Calculated properties

| formula | symmetry | system | method | result | measured |
|---|---|---|---|---|---|
| Li3Tl | #225 | pressure: 1.5 GPa | r2SCAN | mean atomic volume 17.3 Å3/atom | Li3Tl (Fm-3m) at ambient pressure: volume = 18.55 Å³/atom (diffraction) |
| PtNO2F6 | #65 | pressure: 4.5 GPa | rVV10 | calculated band gap E_g 0.00 eV | - |
| B5P3AsSb | #160 | - | HSE06 | heat of formation -0.15 eV atom⁻¹ | - |
| SrCa2Ga4 | #71 | - | PET-OMAD-S (machine-learned potential) | modulus of rigidity (Hill average) 23.41 GPa; E_Hill 57.47 GPa; Poisson's ratio (Voigt–Reuss–Hill average) 0.228; longitudinal sound speed in the polycrystalline material 3.976 km/s; polycrystalline shear wave velocity 2.361 km/s; Θ_D (elastic) 265.4 K | - |